a Pourbaix diagram (r2SCAN, with tabulated energies of ions and oxides) gives HgMo3Te3 (space group P6_3/m) a fraction of atoms, not counting oxygen and hydrogen, that pass into solution or the gas phase at pH 0 and a potential of 0 V of 43 %, a V(O-containing solid products)/V(parent) at pH 0, E = 0 V of 0.0 and a thermodynamic driving force for aqueous decomposition at pH 0 and a potential of 0 V of 0.63 eV atom⁻¹.
a Pourbaix diagram (r2SCAN+D4, with tabulated energies of ions and oxides) gives MoTeSe (space group P21/m) a fraction of atoms, not counting oxygen and hydrogen, that pass into solution or the gas phase at pH 0 and a potential of 0 V of 67 % and a V(O-containing solid products)/V(parent) at pH 0, E = 0 V of 0.0.
a Pourbaix diagram (r2SCAN+D4, with tabulated energies of ions and oxides) gives MoTeS (space group F-43m) a fraction of atoms, not counting oxygen and hydrogen, that pass into solution or the gas phase at pH 0 and a potential of 0 V of 67 % and a V(O-containing solid products)/V(parent) at pH 0, E = 0 V of 0.0.
a Pourbaix diagram (r2SCAN, with tabulated energies of ions and oxides) gives INiTe (space group P4_2/mmc) a fraction of atoms, not counting oxygen and hydrogen, that pass into solution or the gas phase at pH 0 and a potential of 0 V of 67 %, a V(O-containing solid products)/V(parent) at pH 0, E = 0 V of 0.0 and a thermodynamic driving force for aqueous decomposition at pH 0 and a potential of 0 V of 0.48 eV atom⁻¹.